Calculated properties

Calculations on TiV3C3 (R3m) with r²SCAN yield a ρ of 5.488 g/cm3, an average nearest-neighbor distance of 2.039 Å, a cell length a of 2.970 Å, a lattice constant c of 28.12 Å and a V-site bond distance averaged over the first neighbor shell of 2.076 Å.
With r²SCAN, we obtain for VSi (No. 198) a ρ of 5.013 g/cm3, an average nearest-neighbor distance of 2.378 Å, a cell length a of 4.713 Å and a mean bond length between the V site and its 13 nearest neighbours of 2.697 Å.
Calculations on IrSb₃Se₃S₅ (No. 8) with r²SCAN+rVV10 yield a ρ of 5.649 g/cm3, an average nearest-neighbor distance of 2.517 Å, a cell length a of 12.57 Å, a unit-cell parameter b of 7.384 Å, a lattice constant c of 7.344 Å and a ∠(a, c) of the conventional cell of 124.6 degrees.
Calculations on Rb₂HgF₆ (No. 225) ([001] axis strained uniaxially by +1.6%) with r²SCAN yield a ρ of 5.053 g/cm3, an average nearest-neighbor distance of 2.298 Å, a d_min(Hg–first shell) of 2.079 Å, a distance from Hg to its farthest first-shell neighbor of 2.123 Å and a strain averaged over the two transverse directions of -0.820 %.
With PBEsol, we obtain for Pt₄Mn₃Fe (No. 139) (remark: not the ground state) a ρ of 14.85 g/cm3, an average nearest-neighbor distance of 2.671 Å, a cell length a of 5.567 Å, a lattice constant c of 7.225 Å and a mean bond length between the Pt site and its 12 nearest neighbours of 2.709 Å.
With r²SCAN, we obtain for MgBi₂N (No. 194) a ρ of 8.608 g/cm3, an average nearest-neighbor distance of 2.739 Å, a cell length a of 3.482 Å, a lattice constant c of 16.77 Å and a mean bond length between the Bi site and its 3 nearest neighbours of 2.550 Å.
With PBEsol, we obtain for Ba2Ni3Sb2O2 (I4/mmm) a ρ of 7.017 g/cm3, an average nearest-neighbor distance of 2.361 Å, a cell length a of 4.054 Å, a lattice constant c of 20.92 Å and a Ni-site bond distance averaged over the first neighbor shell of 2.539 Å.
Calculations on NbWO₄ (No. 65) with r²SCAN yield a ρ of 8.238 g/cm3, an average nearest-neighbor distance of 1.992 Å, a cell length a of 7.010 Å, a unit-cell parameter b of 7.061 Å, a lattice constant c of 2.775 Å and a mean bond length between the W site and its 6 nearest neighbours of 2.013 Å.
With PBEsol, we obtain for Eu₃MgPt₄ (No. 123) a ρ of 12.97 g/cm3, an average nearest-neighbor distance of 2.941 Å, a cell length a of 3.423 Å, a lattice constant c of 13.77 Å and a mean bond length between the Mg site and its 8 nearest neighbours of 2.803 Å.
With r²SCAN, we obtain for Hf₃ZrN₂Te₂ (No. 156) a ρ of 10.94 g/cm3, an average nearest-neighbor distance of 2.456 Å, a cell length a of 3.517 Å, a lattice constant c of 12.90 Å and a mean bond length between the N site and its 6 nearest neighbours of 2.303 Å.
In the lab, YSe2 (P4/nmm) shows a = 4.014, c = 8.267 Å (single crystal, single-crystal X-ray diffraction). Calculations on YSe2 (P4/nmm) with PBEsol yield a ρ of 6.187 g/cm3, an average nearest-neighbor distance of 2.906 Å, a cell length a of 4.016 Å, a lattice constant c of 8.216 Å and a mean bond length between the Y site and its 9 nearest neighbours of 2.975 Å.
With PBEsol, we obtain for KFeF₆ (No. 148) a ρ of 3.110 g/cm3, an average nearest-neighbor distance of 1.908 Å, a cell length a of 7.380 Å, a lattice constant c of 7.094 Å and a mean bond length between the Fe site and its 6 nearest neighbours of 1.772 Å.